Computed values

Compound, Symmetry, System, Theory, Result, measured
cobalt(II) chromate, "Cmmm, #65", -, "the learned potential PET-OMATPES, at its own relaxed structure and not DFT's", equilibrium volume predicted by a machine-learned interatomic potential 8.96 A^3/atom; MLIP formation energy (MLIP-relaxed structures) -1.633 eV atom⁻¹; MLIP energy above competing phases (MLIP-relaxed structures) 20 meV/atom, CoCrO4 (Cmcm): volume = 11.92 Å³/atom (diffraction)
Rh₃Hg₄Tl₂, "I4/mcm, #140", -, r²SCAN, G-modulus 37 GPa; elastic modulus (E) 98 GPa, -
TlMnSe₂, "P6₃/mmc, #194", "double counting: fixed, kelvin: 600", "PBEsol+DMFT at 600 K with a fixed double counting, paramagnetic", DMFT gap in the paramagnetic phase 0.0 eV; largest dynamically screened local magnetic moment along a single axis in the paramagnetic phase (DMFT) 4.0 μ_B; maximum root-mean-square z component of the instantaneous local moment in DMFT 4.09 μ_B, -
Hf2Os3Sb2, R3m, -, rev-vdW-DF2, crystal density 15.01 g/cc; signed distance to the hull of all other phases (positive above) 146 meV/atom, -
AgMnF₅, "C2/c, #15", -, r²SCAN, max. atomic moment 2.70 μ_B; net magnetization 0.35 T; unsigned degree of spin polarisation at E_F 100 %; energy of the lowest non-ferromagnetic order relative to the ferromagnetic state 21.8 meV per magnetic atom, -
Ca₂InTaO₆, "P2₁/c, #14", -, r²SCAN, mean atomic volume 12.5 A^3/atom, -
Re₂Rh₂IrAl₄, "I4/mmm, #139", no spin, r²SCAN, mean atomic volume 13.6 A^3/atom, -
Fe₃RuRh₂, "P-3m1, #164", -, r²SCAN, formation energy from the elements -0.16 eV atom⁻¹, -
BiThTiTaO8, I-4, -, r²SCAN, formation energy from the elements -3.04 eV atom⁻¹, -
TbRu₂Si₂, "I4/mmm, #139", -, r²SCAN, crystal density 8.37 g/cc; signed distance to the hull of all other phases (positive above) -174 meV/atom; electronic DOS g(E_F) 0.42 per eV per atom, -
BaSn₂S₄, "Ama2, #40", -, HSE, computed smallest valence-to-conduction band separation at the same k-point 2.54 eV, -
silver(I) phosphate, "Cm, #8", -, DFT-LDA, mean atomic volume 13.0 A^3/atom, Ag3PO4 (P-43n): volume = 13.68 Å³/atom (diffraction)
NbTeSe, "P3m1, #156", -, r²SCAN+D4, formation energy from the elements -0.73 eV atom⁻¹, -
uranyl oxide, "P2/m, #10", -, HSE, computed smallest valence-to-conduction band separation at the same k-point 3.74 eV, UO3 (P21): band gap = 2.17 eV (experimental value quoted from Idriss)
Hg₂Cd₃S₄Cl₂, "Cm, #8", -, r²SCAN+rVV10, mean atomic volume 26.7 A^3/atom, -
CaYNiSi₂, "Cmcm, #63", -, r²SCAN, mean atomic volume 20.4 A^3/atom, -